Task: estimate the r²SCAN+rVV10 result for BiY2O5 in P21/c, no. 14.
Answer: formation energy -2.93 eV/atom

Q: What does HSE give for ordered GeSe0.5S0.5 in R3m, no. 160?
A: The calculated band gap is 0.68 eV.
When GeSe0.5S0.5 (alloy, Pnma) is measured, the band gap is 1.28 eV (optical absorption).

Q: What does r²SCAN+U give for CoMgO3 in P-1, no. 2?
A: The largest atomic moment is 0.93 μB, the magnetisation is 0.00 T and the lead of parallel spins over the best other order is -8 meV per magnetic atom.

Task: estimate the r²SCAN result for Mg2AsN3 in Cmc21.
Answer: shear modulus 77 GPa and Young's modulus 196 GPa

Task: estimate the r²SCAN result for FeIn2Te4 in Cm.
Answer: bulk modulus 25 GPa

Task: estimate the r²SCAN result for BC8N in Cc, no. 9.
Answer: formation energy -0.22 eV/atom

Q: What does optB86b-vdW give for LiBiO2 in Fdd2?
A: The formation energy is -1.50 eV/atom.

Task: estimate the r²SCAN+rVV10 result for CoSe in P-3m1.
Answer: formation energy -0.20 eV/atom
Experimentally, CoSe (P63/mmc) has a formation enthalpy of -14.6 kcal/mol (298 K).

Q: What does r²SCAN+rVV10 give for NiPtS2 in Pmna?
A: The volume is 16.9 Å³/atom.

Task: estimate the r²SCAN result for the (10-14) surface plane of ScCaO2 in R-3m, no. 166.
Answer: surface energy 0.84 J/m2

Q: What does rev-vdW-DF2 give for CuLa3S5 in P63cm, no. 185?
A: The net magnetic moment is 0.00 μB/atom.

Q: What does r²SCAN+rVV10 give for the (110) surface plane of tetragonal silver indium sulfide?
A: The surface energy is 0.56 J/m2.

Q: What does r²SCAN+U give for Ruddlesden–Popper Sr3V2O7 in I4/mmm (remark: the magnetic order is undecided)?
A: The largest atomic moment is 0.75 μB and the magnetisation is 0.00 T.

Task: estimate the r²SCAN result for the (11-1) surface of CaMnZnP2 in P21/m.
Answer: surface energy 0.64 J/m2

Task: estimate the r²SCAN result for the (110) surface plane of Al4CoFe3 in P4/mmm, no. 123.
Answer: work function 4.64 eV

Task: estimate the r²SCAN result for Mn2Na3P3 in P21/m, no. 11.
Answer: calculated band gap 0.00 eV